Computed values

Formula	Space group	Case	Method	Remark	Result	observed
Sc2YInAl2N6	P1, no. 1	-	r2SCAN	-	conduction-band effective mass 0.51 mₑ	-
In4AlAs5	R3m, no. 160	-	PBE	-	E_f -0.27 eV atom⁻¹	-
zinc metastannate	R32, no. 155	neutral Zn vacancy defect, 40-atom cell	PBEsol	-	mean outward relaxation of the nearest neighbours around the defect 0.127 angstrom; maximum host-atom displacement 0.197 angstrom	-
Ga3Al3P4Sb2	Pmm2	-	PBEsol	-	unit-cell parameter a 4.009 angstrom; length of lattice vector b 12.04 angstrom; cell length c 5.669 angstrom	-
InAlAsSb	P3m1	neutral Sb-on-In antisite, 36-atom cell, from the pure elements	PBE	doubtful: it includes the strain energy of another functional's geometry	ΔEf 1.56 eV	-
PtTe(10-10) slab	P63/mmc, no. 194	11.0 Å film	PBEsol	-	computed electronic band gap 0.00 eV	bulk PtTe (R-3m): band gap = 0 eV (a metal, no gap)
HfSSe	P3m1, no. 156	two-dimensional crystal, 5 layers	PBE+D3(BJ)	-	electron affinity (EA) 5.11 eV	-
tricobalt tetrasulfide	I41/amd, no. 141	-	PBE	-	unit-cell parameter a 6.569 angstrom; cell length c 9.290 angstrom	-
BaSrHf2O6	Cmmm, no. 65	neutral Sr self-interstitial, 30-atom cell	r2SCAN	doubtful	net spin magnetization integrated over the cell 0.222 μB; largest local magnetic moment (spin contribution) 0.035 μB	-
gold(110) slab	Fm-3m, no. 225	13.3 Å film	PBE	-	electronic DOS in a window of about ±0.2 eV centered on the Fermi energy 0.277 states/eV per atom	-
ZnHgTe2(11-20) slab	R3m, no. 160	11.3 Å film	PBE	-	mean nearest-neighbour distance 2.698 angstrom; film thickness measured between the outermost atomic centers 9.770 angstrom; minimum distance between any two atoms 2.625 angstrom	-
BaSrNb2O6	Fm-3m, no. 225	neutral Ba self-interstitial, 30-atom cell, from the pure elements	PBE	doubtful	ΔEf 8.91 eV	-